SOGGA gives the (110) surface of LaAuCuGa2 (P4/nmm) (8.7 Å film) (remark: doubtful: it includes the strain energy of another functional's geometry) a surface formation energy of 1.28 J m-2.
BEEF-vdW gives a substitutional Se impurity at the P site in ordered InP₀.₄As₀.₂Sb₀.₄ (Cm) (1 out of 6) (remark: doubtful: it includes the strain energy of another functional's geometry) a ΔE_sub of -0.26 eV.
vdW-DF2 gives ZrMnPt₂ (I4/mmm) a density of states within about 0.4 eV of the Fermi energy of 0.745 states/eV per atom, a spin polarization near the Fermi level of -51.00 % and a largest atomic spin magnetic moment of 3.268 Bohr magnetons.
r2SCAN meta-GGA gives breathing pyrochlore CuGaCr₄S₈ (remark: not the ground state) a length of lattice vector a of 9.951 Å. As measured, it has a = 9.907 Å (cubic breathing pyrochlore (A-site ordered spinel), 35 K, powder XRD).